CoK2LiP2 [Ibam, orthorhombic] / GGA-PBE / cell volume per atom 21.8 A^3/atom
CuSO4 [F-43m] / MACE-MPA-0 (machine-learned potential) / cell volume per atom 20.4 A^3/atom [experiment: CuSO4 (Pnma): volume 11.30 Å³/atom (diffraction)]
Os2HgZn4Ga [R-3m] / PET-OMAD-S (machine-learned potential) / cell volume per atom 14.4 A^3/atom
AlI2Pb2Pd3 [Imm2, orthorhombic] / optB88-vdW / cell volume per atom 28.3 A^3/atom
AgPb2Sn2 [Ccc2, orthorhombic] / r²SCAN / cell volume per atom 27.6 A^3/atom
CdCuO2 [P4/mmm, tetragonal] / rev-vdW-DF2 / cell volume per atom 11.7 A^3/atom
Pb4SSeTe2 [P4/mmm, tetragonal] / LDA / cell volume per atom 30.1 A^3/atom
zinc-blende ZnS [F-43m] / Stillinger-Weber (force field) / cell volume per atom 19.7 A^3/atom [experiment: volume 19.78 Å³/atom (diffraction)]
Cd2CuO6Zn3 [P3m1, trigonal] / PET-OMat-S (machine-learned potential) / cell volume per atom 13.7 A^3/atom
NbP2Ta [Pmm2, orthorhombic], uniaxial [100] strain of -1% / LDA / cell volume per atom 15.3 A^3/atom
CoPdNi2 [C2/m], +1% uniaxial strain along [100] / GGA-PBEsol / cell volume per atom 11.6 A^3/atom
CaC2-type BaO2 / r²SCAN / cell volume per atom 16.6 A^3/atom [experiment: volume 16.33 Å³/atom (diffraction)]